DFT results

crystal & space group & functional & result & experimental value \\
\hline
Mg$_{2}$CsP$_{3}$O$_{10}$ & Pbcn & DFT-r2SCAN & atomic volume 14.8 Å³ per atom & volume = 14.72 Å³/atom (293 K, diffraction) \\
Ta$_{8}$SnZn$_{15}$N$_{24}$ & P1 & DFT-HSE06 & heat of formation -0.52 eV atom⁻¹ & - \\